When SrSnO3 (Pnma) is measured, the band gap is 4.16 eV. We ran HSE on cubic SrSnO₃ and found that its calculated energy gap is 3.15 eV.
We ran r²SCAN on orthorhombic PrPd₂Si (space group Pnma) (remark: 4f levels left out) and found that its calculated energy gap is 0.00 eV.
We ran r²SCAN on monoclinic MgPt₂Si₂ (space group C2/m) and found that its calculated energy gap is 0.00 eV.
We ran rev-vdW-DF2 on monoclinic Rb₂Rh₃Te₆ (space group C2/m) and found that its calculated energy gap is 0.00 eV.
We ran HSE on Ag2ZnSnTe4 (space group I-4) and found that its calculated energy gap is 0.88 eV.
When hexagonal Hf₅CuSn₃ (space group P6₃/mcm) is calculated with r²SCAN, the calculated energy gap is 0.00 eV.
We ran HSE on monoclinic HfSbTe (space group C2/m) and found that its calculated energy gap is 0.00 eV.
When orthorhombic Cu₂NiTeO₆ (space group Ibca) is calculated with r2SCAN+U+rVV10, the calculated energy gap is 1.86 eV.
When monoclinic Tl₃BS₃ (space group P2₁/m) is calculated with HSE, the calculated energy gap is 1.50 eV.
We ran G0W0 with spin-orbit coupling on BiScO3 (space group R3c) and found that its calculated energy gap is 4.32 eV.
We ran DD-r2SCANH with spin-orbit coupling on monoclinic Al₂Se₂S (space group Cc) and found that its calculated energy gap is 4.41 eV.
We ran HSE on monoclinic LuV₂O₆ (space group C2/m) and found that its calculated energy gap is 2.41 eV.
Experiment gives Sb2Te3 (phase not stated) a band gap of 0.3 eV (thermal gap, slowly crystallized samples; zero gap also reported). When orthorhombic Sb₂Te₃ (space group Pnma) is calculated with r2SCAN+rVV10, the calculated energy gap is 0.59 eV.
When orthorhombic Sr₃P₄ (space group Fdd2) is calculated with HSE, the calculated energy gap is 1.49 eV.
We ran HSE on BaMg2O3 (space group C2/m) and found that its calculated energy gap is 4.25 eV.
When monoclinic Sb₃AsTe₃ (space group P2₁/m) is calculated with HSE, the calculated energy gap is 0.00 eV.
We ran HSE on orthorhombic Rb₂LiVS₄ (space group Fddd) and found that its calculated energy gap is 2.62 eV.
When Cd3Zn2TeSe4 (space group P1) is calculated with HSE06+D3, the calculated energy gap is 1.81 eV.
We ran HSE on orthorhombic PrAsTe (space group Pnma) (remark: 4f levels left out) and found that its calculated energy gap is 0.46 eV.
We ran HSE on CaAsP2 (space group P-1) and found that its calculated energy gap is 0.00 eV.
When trigonal ordered K₁.₅Li₁.₅P (space group P3m1) is calculated with HSE, the calculated energy gap is 0.39 eV.
When SrBiO2Cl (Cmcm) is measured, the band gap is 3.5 eV (powder). We ran HSE on orthorhombic SrBiO₂Cl (space group Cmcm) and found that its calculated energy gap is 4.50 eV.
As measured, Tl2Hg3Te4 (C2/c) has an optical gap of 0.9 eV (at an unstated temperature). We ran G0W0 with spin-orbit coupling on monoclinic Tl₂Hg₃Te₄ (space group C2/c) and found that its calculated energy gap is 1.28 eV.
We ran HSE on half-Heusler LiCaP (space group F-43m) and found that its calculated energy gap is 2.58 eV.
Measurements on Zr3Al3C5 (P63/mmc) find a band gap of 0 eV (metallic, no gap). When Zr3Al3C5 (space group P63/mmc) is calculated with r²SCAN, the calculated energy gap is 0.00 eV.
When Bi6WO12 (space group R-3) is calculated with G0W0 with spin-orbit coupling, the calculated energy gap is 3.00 eV.
We ran HSE on trigonal CaMg₂As₂ (space group P-3m1) and found that its calculated energy gap is 1.91 eV.
When tetragonal LaCoGeN (space group P4/nmm) is calculated with r²SCAN, the calculated energy gap is 0.00 eV.
We ran G0W0 with spin-orbit coupling on orthorhombic ScSeS (space group Pnma) and found that its calculated energy gap is 2.20 eV.
We ran G0W0 with spin-orbit coupling on Y2ScN3 (space group P-3m1) and found that its calculated energy gap is 1.08 eV.
We ran HSE on rhombohedral AuInSe₂ (space group R-3m) and found that its calculated energy gap is 0.73 eV.
When Ba3N2 (space group R-3c) is calculated with HSE, the calculated energy gap is 0.81 eV.